First-principles data

## molybdenum trisulfide (space group Imma), -1% biaxial strain in the (001) plane
PBEsol results
lowest zone-center optical phonon frequency (negative if imaginary): -160.6 cm-1

## WRu$_{5}$Al$_{4}$ (space group P4/mmm)
PBEsol results
mean atomic volume: 13.5 A^3/atom

## In$_{2}$Ga$_{3}$BAs$_{6}$ (space group Pmm2)
HISS results
calculated VBM–CBM gap: 1.04 eV

## IBrCl$_{2}$ (space group Cm)
PET-OMat-S+D3(BJ) (machine-learned potential) results
mean atomic volume: 34.0 A^3/atom

## CaBi2O6 (space group P-31m)
HSE06 results
heat of formation: -1.29 eV/atom

## Be$_{2}$Cd$_{2}$Se$_{3}$Te (space group Pm)
PBEsol results
remark: without LO-TO splitting
ω$_{max}$(Γ): 484 cm-1

## Mg$_{4}$ZnO$_{5}$ (space group R$\bar{3}$m)
MS0 results
orientationally averaged effective hole mass (harmonic average): 1.248 m_0

## Rb$_{2}$HgGeSe$_{4}$ (space group I$\bar{4}$2m)
TASK results
orientationally averaged effective hole mass (harmonic average): 0.984 m_0

## Al4SnO8 (space group C2/m)
SevenNet-l3i5 (machine-learned potential) results
heat of formation: -2.68 eV/atom

## BaGa (space group R$\bar{3}$m), +3% uniaxial strain along [11-20]
HSE06 results
mean atomic volume: 40.8 A^3/atom

## Ca$_{2}$MgAsSb (space group Cmc2$_{1}$)
PBEsol results
heat of formation: -0.99 eV/atom

## ZnAl$_{2}$SiN$_{4}$ (space group I$\bar{4}$2m)
BEEF-vdW results
remark: without LO-TO splitting
ω$_{max}$(Γ): 802 cm-1

## CdSnF6 (space group Fm-3m), at 16 GPa
LDA results
calculated minimum vertical band gap: 3.793 eV

## WAlO$_{4}$ (space group Cmmm), -2% biaxial strain in the (001) plane
PBEsol results
lowest zone-center optical phonon frequency (negative if imaginary): 122.2 cm-1

## D03 Fe$_{3}$Ge, +2.4% uniaxial strain along [111]
BEEF-vdW results
magnetization M: 1.52 μB per atom
experiment: unstrained Fe3Ge (Fm-3m): saturation moment per atom 1.323 μB (saturation magnetisation)

## HfRh$_{2}$Pt (space group P4/mmm)
HSE06 results
N(E) within ~0.2 eV of E$_{F}$: 0.425 states/eV per atom
mean Fermi velocity ⟨v$_{F}$⟩: 6.199 10⁵ m/s
modulus of rigidity (Hill average): 144.8 GPa
isotropic Young's modulus in the Voigt–Reuss–Hill (VRH) scheme: 364.2 GPa
single-crystal elastic constant C11: 403.8 GPa
single-crystal elastic constant C12: 167.4 GPa